DFT results

HSE gives CaGeO₃ (#148) a volume of 11.6 Å³/atom. In experiments on CaGeO3 (Pnma), the volume is 10.32 Å³/atom (diffraction).
r2SCAN+rVV10 predicts that MgSnF₄ (#2) has a formation energy of -3.14 eV/atom.
r2SCAN+rVV10 gives Na11Ni4Ga2Al (P-4m2) a net magnetic moment of 0.00 μB/atom.
r²SCAN gives LiTl₄F₅ (#87) an electronic permittivity by r2SCAN of 4.14.
r²SCAN gives AlB2-type VB₂ (#191) a density of 5.18 g/cm³, an energy above competing phases of -68 meV/atom, a cohesive energy of 6.46 eV/atom and a states at Fermi level of 0.39 per eV per atom. Experiment gives it a density of 5.07 g/cm³ (hexagonal, theoretical (X-ray) density) and a cohesive energy of 6.43 eV per atom (hexagonal, atomization energy from thermochemical data at 298 K).
r2SCAN+rVV10 gives Rb₂PdPt₂Te₄ (#69) a hole mass in the heaviest direction of 3.83 mₑ, a holes' distance to the next band at their edge of 0.83 eV, an electrons' least distance to the next band, among the states near their edge of 0.56 eV, a holes' least distance to the next band, among the states near their edge of 0.61 eV and a mean mass of the heavier carrier of 0.57 mₑ.
r²SCAN gives YZrSe2 (R-3m) a least plasma energy over polarisations of 3.58 eV, a share of sunlight that a flat surface absorbs of 28 %, a plasmonic quality −ε1/ε2 at 633 nm of 1.83, a reflectance at 633 nm of 77 %, a transmittance of daylight through a film 10 nm thick of 57 % and a contrast of the reflectance between polarisations at 633 nm of 2 points.
the learned potential PET-MAD, at its own relaxed structure and not DFT's gives ThAuSn (P63mc) a volume in a learned potential, at its own relaxed structure of 25.62 Å³ per atom, a formation energy in a learned potential, at its own relaxed structures of -0.731 eV per atom and an energy above rivals in a learned potential, at its own relaxed structures of 37 meV per atom.
r²SCAN gives KZnScTe₃ (#63) a formation energy of -1.17 eV/atom.
r²SCAN predicts that ScZr₂MoAg₂ (#123) has a net magnetic moment of 0.00 μB/atom.
r²SCAN gives Cs₃NbF₈ (#121) an electronic permittivity of 2.38, a lowest optical vibration at Γ of 48 cm⁻¹, a highest vibration at Γ, with the longitudinal shift of 568 cm⁻¹ and a mean frequency of the polar vibrations of 72 cm⁻¹.
r2SCAN+rVV10 gives CaIBr (#14) a formation energy of -2.04 eV/atom.